| Compound | Space group | System | Functional | Remark | Calculated minimum vertical band gap [eV] | measured |
|---|---|---|---|---|---|---|
| C6H10Cl4N4Pt | P-1 | external pressure of 6 GPa | HSE06+D3 | - | 4.051 | - |
| In2Ga4Te3S3 | Cm | - | N12 | - | 1.210 | - |
| β-CsSnBr3 | - | biaxial ε_∥ = -1.5%, (001) plane | MGGAC | - | 1.008 | - |
| BeCd5Te6 | P3m1 | - | DFT (PBEsol) | - | 0.834 | - |
| Mg3Hg2SeTe4 | R3m | biaxial ε_∥ = -1%, (0001) plane | AM05 | - | 0.642 | - |
| coesite (SiO2) | C2/c | -2.4% uniaxial strain along [001], other dimensions held | HSE06 hybrid DFT | doubtful: a label or description may not fit the structure that was computed | 8.021 | unstrained SiO2 (P42/mnm): optical gap = 8.75 eV (single crystal, 290 K, optical absorption threshold) |
| KSiO2H | Cmcm | in the unit cell of KCO2H | DSH | - | 5.140 | - |
| GaAl4As4Sb | Imm2 | biaxial ε_∥ = +0.75%, (001) plane | DFT (PBEsol) | - | 0.839 | - |